DFT results

Be₂K₂S₄Te (space group Cccm) | r2SCAN+rVV10 | volume per atom 23 Å³ per atom
CrLa₂O₆ (space group C2/c) | DFT-r2SCAN | volume per atom 14 Å³ per atom [lab value: volume = 14.26 Å³/atom (diffraction)]
OsRh₂W (space group P4/mmm) | DFT-r2SCAN | volume per atom 14 Å³ per atom
RbAlF4 (space group P4/mmm) | r2SCAN+rVV10 | volume per atom 14 Å³ per atom [lab value: volume = 14.07 Å³/atom (diffraction)]
HfTe₃ (space group C2/m) | rev-vdW-DF2 | volume per atom 29 Å³ per atom
YBCl (space group Cmcm) | r2SCAN+rVV10 | volume per atom 20 Å³ per atom
AcBi₂NaTe (space group P4/nmm) | rev-vdW-DF2 | volume per atom 32 Å³ per atom
MgCdSi2As4 (space group P2221) | r2SCAN+rVV10 | volume per atom 23 Å³ per atom